Calculated properties

We ran HSE06 on CdTc2O8 in P-3m1 and found that its computed electronic band gap is 4.6 eV. When Ge3TeSe2 in Pnma is calculated with r2SCAN+rVV10, the mean atomic volume is 25 Å3/atom. When CuP2 in P2_1/c is calculated with r2SCAN, the mean atomic volume is 16 Å3/atom. As measured, it has a volume of 16.14 Å³/atom (diffraction). When KLaPt2O6 in Pmn2_1 (wavelength: 193) is calculated with HSE06, the refractive index n at 193 nm from the HSE06 band structure is 1.47 and the Δn at 193 nm (HSE06 bands) is 0.193. When B3N3H2 in P21/m is calculated with HSE06, the computed smallest valence-to-conduction band separation at the same k-point is 5.66 eV. We ran r2SCAN with the coupling to phonons on Ti4O7 in C2/m (spin-orbit: if heavy) and found that its linear specific heat coefficient γel (r2SCAN, incl. any SOC correction) is 7.88 mJ/(mol K²). When AgCuHgZnBr6 in C2 is calculated with r2SCAN+rVV10, the bulk modulus is 20 GPa. We ran G0W0 with spin-orbit coupling on Mo3Te2Se4 in Cm and found that its computed electronic band gap is 1.2 eV. We ran r2SCAN on Na2AgAl3Se6 in C2/c and found that its bulk modulus is 33 GPa. We ran the bands' velocities (r2SCAN, with PBEsol's spin-orbit correction) on CaHf3B8 in P6/mmm and found that its plasma frequency ωp (r²SCAN, with any spin-orbit correction) is 3.31 eV. We ran a symmetry test for piezoelectricity on CuAl4O8H3 in R-3m and found that its highest thin-film figure of merit for energy harvesting (e31,f²/ε) is 0.0 GPa, its hydrostatic piezoelectric coefficient dh is 0.0 pC/N, its highest piezoelectric charge constant in shear is 0.0 pC/N and its maximum thickness-shear electromechanical coupling coefficient k² is 0.0 %. We ran HSE06 on LiGdSiO4 in I-4 and found that its computed electronic band gap is 6.4 eV. When the (10-1) ReOsGaAl2Si surface in C2 is calculated with r2SCAN, the WF is 4.6 eV. We ran r2SCAN on the (101) NdAc3Be4O10 surface in P1 and found that its surface energy is 1.2 J/m2. When GaSe in P-6m2 is calculated with HSE06, the computed electronic band gap is 1.8 eV. In the lab, GaSe (P-6m2) shows a band gap of 2.03 eV (300 K, quoted from Bube 1960). We ran r2SCAN on CuInAs2Se6 in P31c and found that its density is 5.01 g cm⁻³, its energy relative to competing phases is 87 meV per atom and its cohesive energy of the solid is 2.93 eV atom⁻¹.